DFT results

Task: estimate the DFT (PBE) result for CeRh5As3 (space group Cmcm).
Answer: magnetic moment 0.00 μB per atom

Task: estimate the DFT (r2SCAN) result for LiLuGe2O6 (space group R3).
Answer: magnetic moment 0.00 μB per atom

Q: What does DFT (r2SCAN) give for ScIO5 (space group P-1)?
A: The magnetic moment is 0.00 μB per atom.

Q: What does DFT (r2SCAN) give for intermetallic NpGa2 (space group P4_332)?
A: The magnetic moment is 0.00 μB per atom.

Q: What does DFT (r2SCAN) give for N2H8MnCl6 (space group I4/m)?
A: The μ_0M (r2SCAN) is 0.00 T.

Q: What does DFT (r2SCAN) give for CsCuO (cesium copper oxide) (space group I4/mmm)?
A: The volume is 24.5 Å^3/atom.
In the lab, CsCuO (Ama2) shows a volume of 25.60 Å³/atom (diffraction).

Task: estimate the DFT (r2SCAN) result for hR24-WB3.
Answer: bulk modulus K 300 GPa

Task: estimate the r2SCAN+U result for CeSiBO5 (space group P31).
Answer: G-modulus 74 GPa and Young's modulus (Y) 191 GPa

Task: estimate the DFT (r2SCAN) result for RbLiHfF6 (rubidium lithium hafnium fluoride) (space group Cmcm).
Answer: magnetic moment 0.00 μB per atom

Q: What does r2SCAN+U give for KFeO2 (potassium iron oxide) (space group Fd-3m)?
A: The calculated density is 2.79 g/cm3 and the energy above the convex hull of competing phases is 159 meV atom⁻¹.

Task: estimate the r2SCANh result for BeGa2S4 (beryllium gallium sulfide) (space group Pnma).
Answer: volume 19.2 Å^3/atom

Task: estimate the DFT (r2SCAN) result for Ba2Mn3O8 (space group C2/m).
Answer: enthalpy of formation -2.40 eV per atom

Q: What does r2SCAN+U give for CsFeO2 (cesium iron oxide) (space group I-42d)?
A: The volume is 18.5 Å^3/atom.

Q: What does r2SCAN+rVV10 give for Li5LaGe2 (lithium lanthanum germanide) (space group R-3m)?
A: The magnetic moment is 0.00 μB per atom.

Q: What does DFT (r2SCAN) give for FeCuSeS (space group I2_12_12_1)?
A: The magnetic moment is 0.00 μB per atom.

Task: estimate the DFT (r2SCAN) result for EuTaWO6 (europium tantalum tungsten oxide) (space group P4mm).
Answer: largest atom-resolved magnetic moment 6.67 μB, magnetisation μ_0M 0.00 T, magnitude of the spin polarisation P at the Fermi energy 0.0 % and magnetic energy difference ΔE = E_other − E_FM (lowest-energy other order) -14 meV per magnetic atom

Task: estimate the r2SCAN+U result for LiFeF4 (space group Cmmm).
Answer: calculated density 3.55 g/cm3 and energy above the convex hull of competing phases 19 meV atom⁻¹

Q: What does hybrid DFT (HSE06) give for NaCuS (space group Cmme)?
A: The enthalpy of formation is -0.73 eV per atom.

Task: estimate the LAK result for Tl3TaS4 (thallium tantalum sulfide) (space group I-43m).
Answer: calculated E_g,dir − E_g (LAK) 0.01 eV

Task: estimate the DFT (r2SCAN) result for RbP3O8 (space group P1).
Answer: enthalpy of formation -2.24 eV per atom

Task: estimate the DFT (r2SCAN) result for MnCoP (manganese cobalt phosphide) (space group F-43m).
Answer: volume 12.8 Å^3/atom
When MnCoP (Pnma) is measured, the volume is 11.64 Å³/atom (diffraction).

Q: What does DFT (PBE) give for Cs3ZnCl5 (cesium zinc chloride) (space group I4/mcm)?
A: The calculated density is 3.22 g/cm3, the energy above the convex hull of competing phases is -1 meV atom⁻¹ and the atomization energy per atom is 2.96 eV per atom.

Task: estimate the r2SCAN+rVV10 result for Na3Si5B37O15 (space group Cm).
Answer: calculated bandgap 1.67 eV

Q: What does DFT (r2SCAN) give for YCuTe2 (yttrium copper telluride) (space group P2/m)?
A: The calculated density is 6.03 g/cm3, the energy above the convex hull of competing phases is 19 meV atom⁻¹ and the atomization energy per atom is 4.20 eV per atom.

Task: estimate the DFT (r2SCAN) result for B1 ReC (without spin polarization).
Answer: enthalpy of formation 0.94 eV per atom

Task: estimate the r2SCAN+U result for YNiO3 (space group P21/c).
Answer: calculated density 6.13 g/cm3 and energy above the convex hull of competing phases -20 meV atom⁻¹

Task: estimate the DFT (r2SCAN) result for CaOs2B2 (calcium osmium boride) (space group Fddd).
Answer: magnetic moment 0.00 μB per atom

Task: estimate the r2SCAN+rVV10 result for LiBa4W2N7 (lithium barium tungsten nitride) (space group P2/c).
Answer: calculated density 6.65 g/cm3, energy above the convex hull of competing phases -45 meV atom⁻¹ and atomization energy per atom 5.49 eV per atom

Q: What does r2SCAN+rVV10 give for HfNa2TeO6 (space group R-3)?
A: The calculated density is 6.32 g/cm3 and the atomization energy per atom is 5.17 eV per atom.

Q: What does r2SCAN+rVV10 give for AsS3 (space group C2)?
A: The calculated density is 2.72 g/cm3, the energy above the convex hull of competing phases is 29 meV atom⁻¹ and the atomization energy per atom is 3.15 eV per atom.

Task: estimate the rev-vdW-DF2 result for AlZr4RuI4 (space group P-3m1).
Answer: volume 27.3 Å^3/atom

Q: What does DFT (PBE) give for HoNbRu4Ge2 (holmium niobium ruthenium germanide) (space group I4_1/amd) (without spin polarization)?
A: The bulk modulus K is 196 GPa.